Computed values

trigonal ordered Cs0.5K0.5Br (P-3m1), (0001) in-plane biaxial strain of +1.5%, no out-of-plane cell relaxation / GW (G₀W₀@PBE) / calculated minimum direct energy gap: 6.625 eV
trigonal Cd3Hg3Be5ZnS12 (P31m), under biaxial strain of -3% in the (0001) plane / PBE / harmonic average of the effective mass of holes over crystal directions: 0.354 m_e / energy relative to the unstrained structure: 12.68 meV atom⁻¹ / direction-averaged in-plane stress σip (positive for tension): -3.323 GPa
K2ClI (R-3m) / PBE / formation energy from the elements: -1.77 eV per atom
monoclinic ordered Hf0.25Ti0.75O2 (C2/m) / GFN1-xTB (tight binding) (remark: doubtful) / effective mass of electrons: 1.30 m_e
Ga3AlSb4 (P3m1) / PET-MAD-S 1.6 (machine-learned potential) / average volume per atom: 29.1 Å3/atom
In2GaAl2P5 (R3m), -0.5% biaxial strain in the (10-10) plane / PBEsol / lattice parameter c: 48.58 angstrom / calculated density: 3.811 g cm⁻³ / mean distance to the closest neighbouring atom: 2.387 angstrom / minimum first-shell distance around P: 2.341 angstrom / distance from P to its farthest first-shell neighbor: 2.536 angstrom / (10-10) out-of-plane strain: 0.366 %
RuAl (P213) / LDA / bulk modulus B0: 215 GPa [expt.: RuAl (Pm-3m): bulk modulus 208 GPa (polycrystal, experimental column of Table 8)]
tetragonal RbAgF3 (I4/mcm) / PBEsol / D(E) averaged from about 0.2 eV below to about 0.2 eV above EF: 0.223 states/eV per atom